DFT results

We ran DFT-PBE on the (11-20) face of Ga2AlP2As in No. 156 (film thickness 4.0 Å) and found that its mean nearest-neighbour distance is 2.332 Å, its geometric slab thickness excluding atomic radii is 2.653 Å and its shortest interatomic distance is 2.302 Å.
When a slab cut parallel to the (100) plane of PdNiGeSi (thickness t ≈ 8 Å (ordered-cell indices), Ta substitution at the outermost Ge sites) is calculated with DFT-PBE, the calculated band gap is 0.00 eV.
When a neutral Ti-on-P antisite in TiAgZn3P4 in P-43m (36-atom cell) is calculated with DFT-PBE, the density of electronic states g(E) within roughly 0.4 eV on either side of the Fermi level is 0.204 states/eV per atom.
We ran PBE0 on LiSi2N3 in No. 36 and found that its calculated band gap is 7.29 eV. In experiments on it, the optical gap is 6.4 eV (the energy of exciton creation, at an unstated temperature, by diffuse reflectance).
When Zr substituting for Ta (6-fold site) in Ta2NbN3 in P-62c (1 in 12) is calculated with DFT-PBEsol, the a is 5.195 Å, the cell length c is 5.809 Å, the mean distance between the dopant and its 6 nearest neighbours is 2.211 Å and the change in cell volume per atom is 0.727 %.
We ran DFT-PBEsol on a neutral Si vacancy in Ge2SiN4 in No. 9 (28-atom supercell, elemental reference states) and found that its formation enthalpy is 10.41 eV.
When an isolated sheet of W3SeS5 is calculated with optB88-vdW (remark: doubtful: the cell and its end members may not have kept one structure), the E_mix (reference: WS2 and WSe2 sheets of the same type) is 0.050 meV per atom.
We ran optB88-vdW on K4Sb2O5 in No. 38 and found that its E_form is -1.65 eV/atom.
We ran DFT-PBEsol on the (11-20) face of MgCdTe2 in No. 160 (film thickness 4.6 Å) and found that its surface energy σ is 0.31 J/m².
We ran DFT-PBEsol on a neutral S interstitial in ZnS in Cm (30-atom cell) and found that its maximum host-atom displacement Δr_max is 1.276 Å.
When K2LaScNb4O12 in No. 139 is calculated with DFT-PBEsol, the density of electronic states g(E) within roughly 0.4 eV on either side of the Fermi level is 0.396 states/eV per atom.
We ran r²SCAN+rVV10 on an isolated sheet of CrBr2 in No. 12 (2 monolayers) (remark: not the ground state) and found that its cleaving energy is 0.21 J/m².
When ilmenite-type MgSnO3 in No. 148 is calculated with DFT-PBE, the calculated band gap is 2.60 eV. When MgSnO3 (phase not stated) is measured, the optical gap is 3.38 eV (film, direct allowed, spray-deposited from 1:1 Mg:Sn solution, annealed at 500 C, Tauc plot).
We ran DFT-r2SCAN on Zr4C3N in Pm-3m and found that its Debye temperature derived from elastic moduli is 735.6 K.
We ran DFT (LDA) on a neutral O vacancy (10-fold site) in HfZrO4 in P-4m2 (under +2.4% of biaxial strain in the (001) plane, 48-atom cell, from the pure elements) and found that its formation enthalpy is 6.38 eV.
We ran HSE06@PBE on the neutral O self-interstitial in SnGeO2 in No. 129 (32-site supercell) and found that its calculated largest gap near EF is 1.883 eV and its calculated HOMO-LUMO gap is 1.883 eV.
We ran DFT-PBEsol on Cd substituting for Ga (4-fold site) in SrGa4 in No. 139 (doped with 5% cadmium) and found that its density of electronic states g(E) within roughly 0.4 eV on either side of the Fermi level is 0.250 states/eV per atom.
We ran GFN1-xTB (tight binding) on SnSi3 in No. 12 and found that its Hill-averaged shear modulus GH is 36.20 GPa, its Young's modulus (Voigt–Reuss–Hill average) is 94.90 GPa, its Poisson's ratio νH in the Hill approximation is 0.311, its Vickers hardness HV from an empirical formula is 5.466 GPa, its aggregate compressional wave velocity VP is 6.125 km s⁻¹ and its polycrystalline shear wave velocity is 3.209 km s⁻¹.
When a neutral Si vacancy (next to 4 C) in Si4C3Ge in No. 38 (48-site supercell) is calculated with GFN1-xTB (tight binding), the density of electronic states g(E) within roughly 0.4 eV on either side of the Fermi level is 0.233 states/eV per atom.
When a sheet of LuNbSe6 in Pm (1 layer) is calculated with PBE+D3(BJ) (remark: doubtful), the workfunction is 5.37 eV.
We ran PBE+D3(BJ) on HfZrSe2Te2 in No. 6 and found that its cell volume per atom is 26.5 A^3/atom.
When the (101) face of KInTe2 in No. 140 (film thickness 11.1 Å) is calculated with DFT-PBEsol, the conduction band minimum below the vacuum level is 3.55 eV.
When In4Al3GaP8 in No. 156 is calculated with DFT-PBEsol, the CBM effective mass is 0.18 m0.
When CsCl-type NiMn is calculated with DFT-PBE, the density of electronic states g(E) within roughly 0.2 eV on either side of the Fermi level is 0.777 states/eV per atom, the spin polarization around the Fermi energy is -66.76 % and the largest on-site spin moment is 3.349 Bohr magnetons.
When B at a substitutional site in body-centered tetragonal C (sublattice concentration 1/32) is calculated with DFT (LDA), the a is 4.330 Å, the cell length c is 2.496 Å, the mean distance between the dopant and its 4 nearest neighbours is 1.585 Å and the change in cell volume per atom is 0.852 %.
When the (010) face of Ni2GeSi in No. 11 (film thickness 6.7 Å) is calculated with DFT (LDA), the density of electronic states g(E) within roughly 0.2 eV on either side of the Fermi level is 0.423 states/eV per atom.
We ran DFT-PBEsol on the (100) face of Pb2SSe in No. 129 (film thickness 6.4 Å) and found that its IP is 4.52 eV.
When the (11-20) face of EuGaAl2As in No. 156 (film thickness 6.3 Å) is calculated with DFT-PBEsol, the workfunction is 3.89 eV.
When Ag substituting for Mg in MgPbO3 in No. 161 (doped with 25% silver) is calculated with DFT-PBEsol, the total magnetic moment per cell is 1.048 Bohr magnetons and the largest on-site spin moment is 0.432 Bohr magnetons.
We ran DFT-r2SCAN on the (0001) face of α-quartz SiO2 in No. 154 (film thickness 9.2 Å) and found that its conduction band minimum below the vacuum level is 4.68 eV. As measured, SiO2 (phase not stated) has an electron affinity of 0.9 eV.
When an isolated sheet of ZrSSe in No. 186 (1 layer thick) is calculated with DFT-r2SCAN (remark: doubtful: it includes the strain energy of another functional's geometry), the E_form is -1.50 eV/atom.
We ran MACE-MPA-0 (machine-learned potential) on the (11-20) face of BiGaO3 in No. 161 (film thickness 11.0 Å) and found that its surface energy σ is 0.73 J/m².